First-principles data

r2SCAN+D3(BJ) gives gamma-nitrogen (N) a calculated lowest direct band-gap energy E_dir of 7.411 eV. In the lab, N2 (Pa-3) shows an optical gap of 8.5 eV (film, 6 K, VUV absorption).